Calculated properties

When GeMg2O4 (Imma) is calculated with GGA-PBEsol, the average volume per atom is 10 A^3/atom. In the lab, GeMg2O4 (Fd-3m) shows a volume of 10.01 Å³/atom (diffraction).

We ran GGA-PBEsol on Cu5SiSn (P4/mmm) (-1% [110] uniaxial strain) and found that its density of electronic states g(E) within roughly 0.2 eV on either side of the Fermi level is 0.286 states/eV per atom, its ΔE vs. the undeformed cell is 0.402 meV per atom and its uniaxial stress (tension positive) is -0.903 GPa.

When HfTi2Zn3 (P4/mmm) is calculated with HSEsol, the average volume per atom is 16 A^3/atom.

We ran GGA-PBEsol on ordered Fe7Al0.5Ga0.5 (Cmmm) and found that its total magnetic moment per atom is 1.8 Bohr magnetons per atom.

We ran r2SCAN+rVV10 on MoReTe4 (P-6m2) (P = 2 GPa) and found that its a is 3.578 Å, its c-axis lattice parameter is 13.43 Å, its ρ is 8.837 g/cm^3, its average distance from each atom to its closest neighbor is 2.697 Å, its minimum first-shell distance around Re is 2.670 Å and its maximum first-shell Re–neighbour separation r_max is 2.670 Å.

When Pb2S3SeSn2 (Cmmm) is calculated with GGA-PBEsol, the frequency of the lowest Γ-point optical mode (negative values denote imaginary frequencies) is -94.02 cm^-1.

We ran GGA-PBEsol on ordered Si0.5Ge0.5 (P-6m2) (biaxially strained by -0.75% in the (10-10) plane) and found that its ΔE vs. the undeformed cell is 1.448 meV per atom and its mean in-plane stress σ_∥ (positive = tensile) is -1.424 GPa.

When CdPb3S4 (P4/mmm) is calculated with revTPSS, the average volume per atom is 25 A^3/atom.

We ran GGA-PBEsol on rock-salt SnS (Fm-3m) and found that its average volume per atom is 24 A^3/atom. Measurements on SnS (Fm-3m) find a volume of 24.39 Å³/atom (diffraction).

We ran r²SCAN on Ag3Ga2InSe6 (C2/m) and found that its a is 6.649 Å, its b lattice parameter is 11.55 Å, its c-axis lattice parameter is 6.961 Å, its ρ is 6.905 g/cm^3, its average distance from each atom to its closest neighbor is 2.685 Å and its lattice angle β of the conventional cell is 108.9 °.

We ran r²SCAN on baddeleyite-type NOTa (P = 10 GPa) and found that its m_e* is 0.80 m_e.

When AsMg2N3 (Cmc21) is calculated with PET-OMat-S (machine-learned potential), the compression modulus is 127 GPa.

When Se4TeZr (C2/m) (biaxially strained by -3% in the (100) plane) is calculated with HSE06+D3, the m_e* is 0.51 m_e.

When Hf2Pt2Co2ZnGa (P-4m2) is calculated with r²SCAN, the density of electronic states g(E) within roughly 0.2 eV on either side of the Fermi level is 0.233 states/eV per atom, the spin polarisation near the Fermi level is 95.36 % and the maximum atom-resolved spin moment is 1.564 Bohr magnetons.

We ran GGA-PBEsol on CV2W (Cmcm) (+3% strain along [100], no Poisson relaxation) and found that its density of electronic states g(E) within roughly 0.2 eV on either side of the Fermi level is 0.495 states/eV per atom, its ΔE vs. the undeformed cell is 14.55 meV per atom and its uniaxial stress (tension positive) is 14.00 GPa.

We ran r²SCAN on Ta3WAs4 (P-1) and found that its density of electronic states g(E) within roughly 0.4 eV on either side of the Fermi level is 0.378 states/eV per atom and its total-energy difference E − E(ordered Cc) is 3.516 meV per atom.

When BeAs2 (C2/c) (+1.6% biaxial strain in the (001) plane) is calculated with MACE-MPA-0 (machine-learned potential), the average volume per atom is 20 A^3/atom.

We ran WC on Ba3GaO (Pm-3m) and found that its density of electronic states g(E) within roughly 0.2 eV on either side of the Fermi level is 0.923 states/eV per atom, its Voigt–Reuss–Hill shear modulus is 18.44 GPa, its VRH Young's modulus is 47.81 GPa, its C11 is 66.20 GPa, its C12 is 25.60 GPa and its C44 is 17.29 GPa.

When CdPb5SeTe5 (P3m1) is calculated with LAK, the m_e* is 0.16 m_e.

We ran MACE-MPA-0 (machine-learned potential) on MoNbW3 (Fmm2) and found that its average volume per atom is 16 A^3/atom.

When 87R-SiC (R3m) (+0.75% uniaxial strain along [1-100]) is calculated with r²SCAN, the ΔE vs. the undeformed cell is 0.893 meV per atom and the uniaxial stress (tension positive) is 3.691 GPa.

When MoW3Te8 (Cc) is calculated with HSE06+D3(BJ), the theoretical E_gap is 0.0 eV.

When Rh5SbSc (P4/mmm) is calculated with PET-MAD-S 1.6 (machine-learned potential), the average volume per atom is 16 A^3/atom.

When LiMnOP (Pmma) is calculated with r²SCAN, the maximum atom-resolved spin moment is 2.955 Bohr magnetons.

When WAl8 (I4/mmm) is calculated with GGA-PBEsol, the frequency of the lowest Γ-point optical mode (negative values denote imaginary frequencies) is 111.5 cm^-1.

When Hg6S2SeTe3 (P3m1) is calculated with Stillinger-Weber (force field), the Voigt–Reuss–Hill shear modulus is 16.22 GPa, the VRH Young's modulus is 43.86 GPa, the C11 is 70.81 GPa, the C12 is 38.36 GPa, the C13 is 36.75 GPa and the C33 is 79.07 GPa.

We ran GGA-PBEsol on TaTiMn4B2 (Amm2) (+1.6% uniaxial strain along [100]) and found that its density of electronic states g(E) within roughly 0.2 eV on either side of the Fermi level is 0.878 states/eV per atom, its spin polarisation near the Fermi level is -13.69 %, its maximum atom-resolved spin moment is 0.302 Bohr magnetons, its ΔE vs. the undeformed cell is 3.335 meV per atom and its uniaxial stress (tension positive) is 6.476 GPa.

We ran PET-OMAD-S (machine-learned potential) on AgAl3Ga3Sr (P4mm) (biaxially strained by -1% in the (100) plane) and found that its average volume per atom is 20 A^3/atom.

When O4ScY (Cm) (biaxially strained by -1% in the (001) plane) is calculated with GGA-PBEsol (remark: doubtful), the hole conductivity effective mass (directional harmonic mean) is 1.931 m_e.

When BrF2Na (R-3m) (biaxially strained by -1.2% in the (0001) plane) is calculated with PET-OMat-S (machine-learned potential), the average volume per atom is 19 A^3/atom.

When CuFeBr2I2 (P1) is calculated with WC, the total magnetic moment per atom is 0.0 Bohr magnetons per atom.

When Fe7Pd3 (C2/m) (magnetic ordering: ferromagnetic) is calculated with r2SCAN+rVV10 (remark: doubtful: it includes the strain energy of another functional's geometry), the formation energy per atom is 0.0 eV atom⁻¹.